Calculated properties

When *CCCHO → *CHCC + *O over Mo(111) is calculated with r2SCAN+rVV10//rev-vdW-DF2 (remark: the same calculation in rev-vdW-DF2 missed its lab check), the forward activation barrier from the adsorbed reactant is 0.55 eV.
We ran r2SCAN meta-GGA on ZrSi2 (Cmcm) (axes c < a < b) and found that its a is 3.688 Å, its b lattice parameter is 14.865 Å and its lattice parameter c is 3.666 Å. Experimentally, ZrSi2 (Cmcm) has a = 3.72, b = 14.76, c = 3.67 Å (diffraction, on the paper's own axes).
When the aqueous equilibrium [WO(O2)2(OH)(H2O)]⁻ + H2O2 ⇌ [WO(HO2)(O2)2(H2O)]⁻ + H2O (ligand, in any protonation state: peroxide) is calculated with LC-ωPBE-D3(BJ)/SMD//B3LYP-D4 with no outer waters (remark: not checked against measurements, and ωB97M-V/SMD's mean absolute error on binding constants is 8.1 log units; a structure keeps a stray imaginary mode), the decimal logarithm of the equilibrium constant K at 25 °C is -1.7.
When gaseous GeHI3 (name: triiodogermane) is calculated with r2SCAN-D4//ωB97X-D3(BJ) (remark: this method's mean absolute error is over its lab check's limit), the vertical ionization energy is 8.96 eV.
We ran a collision-limit estimate on ωB97M-V//PBE0-D3(BJ) on the gas-phase reaction Ti(NMe2)2(OiPr)2 → Ti(NMe2)(OiPr)2 + NMe2 (remark: not checked against measurements; unsure, as CCSD(T) disagrees) and found that its upper limit of log10 k∞ (k∞ in s⁻¹) at 200 °C is -11.8, its upper limit of log10 k∞ (k∞ in s⁻¹) at 300 °C is -6.2 and its upper limit of log10 k∞ (k∞ in s⁻¹) at 400 °C is -2.3.
We ran ωB97M-V//ωB97X-D3(BJ) on gaseous Rh(NH2)(OAc)2 (name: bis(acetato)(amido)rhodium) (remark: not checked against measurements; far from the other functionals) and found that its vertical ionization energy is 8.58 eV.
We ran rev-vdW-DF2 on adsorbed CH3F on Ni–Si-terminated NiSi(010) (lattice constants ordered b < a < c) (remark: this method missed its lab check on binding energies) and found that its free energy of adsorption with harmonic vibrational contributions at 200 °C and 10 Pa is 0.77 eV, its free energy of adsorption with harmonic vibrational contributions at 300 °C and 10 Pa is 0.96 eV and its free energy of adsorption with harmonic vibrational contributions at 400 °C and 10 Pa is 1.15 eV.
We ran r2SCAN meta-GGA on the V_Ge defect in Ge (most stable configuration of each charge state) (remark: the spin is unsure) and found that its Ω_rel for q = -1 with EF at the valence-band maximum is -16.4 Å3, its relaxation volume at charge -1, Fermi level at the bottom of the conduction band is -23.9 Å3, its slope of defect formation energy vs. (001) biaxial tensile strain, charge state -1, Fermi level at VBM is 96 meV/% and its ∂E_form/∂ε for [110] uniaxial loading with free lateral relaxation, tensile strain positive, charge -1, Fermi energy at the VBM is 47 meV/%.
When substitutional B at the Ni site 0.7 Å below the Si-terminated NiSi2(111) surface is calculated with r2SCAN+rVV10 on rescaled rev-vdW-DF2 geometries (remark: the same calculation in rev-vdW-DF2 missed its lab check on pure metals), the substitution energy of B for Ni (B referenced to gas-phase BH3 minus 3/2 H2, Ni to ferromagnetic bulk Ni) is 1.93 eV and the impurity segregation energy, E(this site) − E(same site type 3.8 Å deep) is -0.64 eV.
When a pair of neutral Zr and Pb atoms in vacuum (most stable electronic state found) is calculated with scalar-relativistic r2SCAN, the excitation energy from the lowest to the next electron configuration found at 1.4 Å is 0.24 eV, the excitation energy from the lowest to the next electron configuration found at 1.5 Å is 0.31 eV, the excitation energy from the lowest to the next electron configuration found at 1.6 Å is 0.75 eV, the excitation energy from the lowest to the next electron configuration found at 1.8 Å is 0.68 eV, the excitation energy from the lowest to the next electron configuration found at 2 Å is 0.03 eV and the excitation energy from the lowest to the next electron configuration found at 2.2 Å is 0.10 eV.
When the Cl_Si defect in Si (charge +2, spin 1/2, about C2v symmetry, nucleus: Si with 3 Si at 2.33 to 2.35 Å and 1 Cl at 2.47 Å, 4.42 Å from the atom with the most spin, mean of 2 alike) is calculated with PBEsol on HSE06 geometries (remark: another electronic state than HSE06's), the atomic spin population (Voronoi partitioning) is 0.039 electrons.
When the (Ge_Zr + V_O) complex in baddeleyite (ZrO2) (most stable configuration of each charge state) is calculated with r2SCAN meta-GGA (remark: not checked against measurements), the V_rel (q = 0) is 3.0 Å3, the formation energy sensitivity to equibiaxial tensile strain in the (001) plane for the defect with charge 0, ∂E_form/∂ε is -26 meV/% and the strain coefficient of the formation energy for uniaxial stress along [100], tension positive, charge state q = 0 is 8 meV/%.
When tricarbonyl(trimethylenemethane)ruthenium adsorbed on a full inhibitor layer of (dimethylamino)trimethylsilane (bound by SiMe3(NMe2) + H* → SiC3H9* + C2H7N; 3.4 per nm²) on amorphous InGaZnO4 film surface with an areal OH density of 6.9/nm² (1.16 nm² supercell) is calculated with r2SCAN+rVV10 (remark: not checked against measurements; one patch of a glass that a learned potential made; the slab has a lower form), the energy change on adsorption of the intact molecule (negative if bound) is -0.41 eV.
When (2,4-dimethylpentadienyl)(ethylcyclopentadienyl)ruthenium adsorbed on amorphous SiO2 with 2.1 OSiMe3 and 2.1 OH per nm² (molecular adsorbate, areal density 0.69 nm⁻²) is calculated with r2SCAN+rVV10 (remark: distant slab atoms move, so it may depend on the cell's size; one small patch, and a learned potential made the glass; the surface is metastable, as it has a lower form), the net QTAIM charge of the adsorbate is 0.04 e and the adsorbate-induced shift of the vacuum level is -0.57 eV.
We ran r2SCAN+rVV10 on SiHCl3/wz-ZnO(10-10), hydroxylated (terminal OH: 3.0 nm⁻², bridging OH: 3.0 nm⁻², H2O: 3.0 nm⁻²) (coverage 0.75 per nm², reacted: split into SiOH2Cl2 (with OH from the surface, unbound) and Cl (on Zn), 1 Si-Cl bond opened) (remark: not checked against measurements; other products may be lower) and found that its ΔE_ads, reactive, from the gas phase (exothermic < 0) is -1.69 eV.
When the EI fragmentation LaI2(OH) + e⁻ → [OH]⁺ + LaI2 + 2e⁻ (gas phase) is calculated with r2SCAN-D4//ωB97X-D3(BJ) (remark: not checked against measurements), the thermodynamic threshold energy at 0 K is 18.38 eV.